Compound & Symmetry & Case & Functional & Remark & Result & experimental value \\
\hline
Hf2ZrCN2 & P3m1 & - & r2SCAN meta-GGA & - & lowest zone-center optical phonon frequency (negative if imaginary) 98.76 cm-1 & - \\
rock-salt InAs & Fm-3m & -4.5% uniaxial strain along [110], other dimensions held & optB88-vdW & - & lowest zone-center optical phonon frequency (negative if imaginary) 95.75 cm-1 & - \\
Pd1 Sb2 Sn1 & No. 65 & - & DFT (PBEsol) & - & lowest zone-center optical phonon frequency (negative if imaginary) 58.58 cm-1 & - \\
As1 Ga4 N1 P2 & No. 121 & under +3.6% shear between [110] and [001] & GFN1-xTB (tight binding) & - & lowest zone-center optical phonon frequency (negative if imaginary) 86.34 cm-1 & - \\
La2Hf2O7 & C2/m & - & DFT (PBEsol) & - & lowest zone-center optical phonon frequency (negative if imaginary) 74.23 cm-1; relative permittivity εr (electronic contribution, averaged over directions) 3.765; long-wavelength index of refraction (isotropic average) 1.940 & - \\
Ca1 Ir1 Ni1 Si2 & No. 119 & - & r2SCAN meta-GGA & - & lowest zone-center optical phonon frequency (negative if imaginary) 158.4 cm-1 & - \\
cubic CsYbCl₃ & - & +2.4% uniaxial deformation along [110] & BLYP+D3(BJ) & - & lowest zone-center optical phonon frequency (negative if imaginary) 42.79 cm-1 & - \\
Co2PdSn4 & R-3m & +1.5% biaxial strain in the (0001) plane & r2SCAN meta-GGA & - & lowest zone-center optical phonon frequency (negative if imaginary) 88.05 cm-1 & - \\
Cu1 La2 Zn1 & No. 160 & - & HSE06+D3(BJ) & doubtful: it relaxed to a cell whose proportions differ from the given one's by over 8% & lowest zone-center optical phonon frequency (negative if imaginary) 89.54 cm-1 & - \\
wurtzite BP & P63mc & +0.8% uniaxial strain along [0001] & r2SCAN meta-GGA & - & lowest zone-center optical phonon frequency (negative if imaginary) 226.5 cm-1; average lattice thermal conductivity at room temperature 393.9 W m⁻¹ K⁻¹; lattice contribution to the thermal conductivity normal to the c axis at room temperature 422.2 W m⁻¹ K⁻¹; κL along the c axis at room temperature 337.2 W m⁻¹ K⁻¹; average κL at room temperature (isotopically pure) 428.9 W m⁻¹ K⁻¹ & unstrained BP (F-43m): thermal conductivity 490 W/(m K) (295 K, time-domain thermoreflectance), thermal conductivity 350 W/(m K) (300 K); unstrained BP (zincblende, F-43m): thermal conductivity 4.6 W/(cm K) \\
WPt5 & P-62m & +1% uniaxial strain along [1-100] & DFT (PBEsol) & - & lowest zone-center optical phonon frequency (negative if imaginary) 78.35 cm-1 & - \\
GaGeO3 & P-31m & -3.6% uniaxial strain along [11-20], other dimensions held & r2SCAN meta-GGA & - & lowest zone-center optical phonon frequency (negative if imaginary) 147.8 cm-1; relative permittivity εr (electronic contribution, averaged over directions) 3.649; long-wavelength index of refraction (isotropic average) 1.910 & - \\
As2 Na1 Rb1 Zn2 & No. 164 & - & DFT (PBEsol) & - & lowest zone-center optical phonon frequency (negative if imaginary) 45.70 cm-1; average lattice thermal conductivity at room temperature 2.523 W m⁻¹ K⁻¹; lattice contribution to the thermal conductivity normal to the c axis at room temperature 3.437 W m⁻¹ K⁻¹; κL along the c axis at room temperature 0.694 W m⁻¹ K⁻¹; average κL at room temperature (isotopically pure) 2.553 W m⁻¹ K⁻¹ & - \\
In3 Ti4 W1 & No. 123 & - & DFT (PBEsol) & - & lowest zone-center optical phonon frequency (negative if imaginary) 71.87 cm-1; phonon-limited in-plane resistivity ρab at room temperature 61.76 μΩ cm; phonon-limited electrical resistivity ρc at room temperature 406.2 μΩ cm; electron-phonon mass enhancement parameter λ 0.614; electronic mean free path at room temperature 2.614 nm & - \\
Fe5 Hf1 & No. 216 & at 5 GPa & PET-OMat-S (machine-learned potential) & - & lowest zone-center optical phonon frequency (negative if imaginary) 158.4 cm-1 & - \\
Au1 Cu1 F6 & No. 148 & under +1.5% shear between [0001] and [112̄0] & DFT (PBEsol) & - & lowest zone-center optical phonon frequency (negative if imaginary) 66.54 cm-1 & - \\
Ba1 H6 Ir1 Li1 & No. 216 & - & PET-MAD-S 1.6 (machine-learned potential) & - & lowest zone-center optical phonon frequency (negative if imaginary) -46.92 cm-1 & - \\
TaWSe3S & Pm & +1.5% biaxial strain in the (001) plane & r²SCAN+D3(BJ) & - & lowest zone-center optical phonon frequency (negative if imaginary) 61.20 cm-1 & - \\
K2TeBr4I2 & I4/m & - & SOGGA11 & - & lowest zone-center optical phonon frequency (negative if imaginary) 11.83 cm-1; relative permittivity εr (electronic contribution, averaged over directions) 2.897; long-wavelength index of refraction (isotropic average) 1.702; optical birefringence (extraordinary minus ordinary) 0.116 & - \\
Hf2 S3 Se3 Zr1 & No. 156 & at 0.5 GPa & rVV10 & - & lowest zone-center optical phonon frequency (negative if imaginary) 20.40 cm-1 & - \\
Al3 Cd2 Sr1 & No. 191 & - & DFT (PBEsol) & - & lowest zone-center optical phonon frequency (negative if imaginary) 66.01 cm-1; phonon-limited in-plane resistivity ρab at room temperature 18.89 μΩ cm; phonon-limited electrical resistivity ρc at room temperature 15.34 μΩ cm; electron-phonon mass enhancement parameter λ 0.646; electronic mean free path at room temperature 6.856 nm & - \\
Al2SnTe & I-42d & - & PET-OMAD-S (machine-learned potential) & - & lowest zone-center optical phonon frequency (negative if imaginary) 53.21 cm-1 & - \\
Nb3 W5 & No. 115 & - & PET-MAD-S 1.6 (machine-learned potential) & - & lowest zone-center optical phonon frequency (negative if imaginary) 100.3 cm-1 & - \\
Ag1 In1 Mg1 Sn1 & No. 156 & - & DFT (PBEsol) & - & lowest zone-center optical phonon frequency (negative if imaginary) 66.55 cm-1; phonon-limited in-plane resistivity ρab at room temperature 19.11 μΩ cm; phonon-limited electrical resistivity ρc at room temperature 21.66 μΩ cm; electron-phonon mass enhancement parameter λ 0.566; electronic mean free path at room temperature 8.435 nm & - \\